Calculated properties

Within r2SCAN, hexagonal Cu4Ba3Si2 (space group P-62m) is found to have a volume of 25.2 Å³/atom.
Ba4GeO6 (space group R-3c) was studied in r2SCAN, where its volume equals 17.2 Å³/atom.
Within r2SCAN, tetragonal Co2SmP2 (space group I4/mmm) is found to have a volume of 14.3 Å³/atom.
orthorhombic Ni4SrB (space group Pnma) was studied in r2SCAN, where its volume equals 13.0 Å³/atom.
orthorhombic strontium manganite (space group C2221) was studied in HSE06, where its volume equals 11.6 Å³/atom. Measurements on SrMnO3 (P63/mmc) find a volume of 11.64 Å³/atom (diffraction).
orthorhombic Al3GaGe4As4O24 (space group Cmm2) was studied in r²SCAN+rVV10, where its volume equals 9.1 Å³/atom.
monoclinic W2Rb3O8 (space group C2/m) was studied in HSE06, where its volume equals 19.8 Å³/atom.
HfTiN2 (space group R-3m) was studied in r2SCAN, where its volume equals 10.6 Å³/atom.
Within r2SCAN, monoclinic ZnCsAsO4 (space group P21/c) is found to have a volume of 17.9 Å³/atom.
HfNi3Cu2 (space group R3m) was studied in r2SCAN, where its volume equals 12.3 Å³/atom.
orthorhombic Ni7FeN (space group Pmma) was studied in r2SCAN, where its volume equals 10.4 Å³/atom.
W3Ni4Pt2 (space group P21/m) was studied in r2SCAN, where its volume equals 13.2 Å³/atom.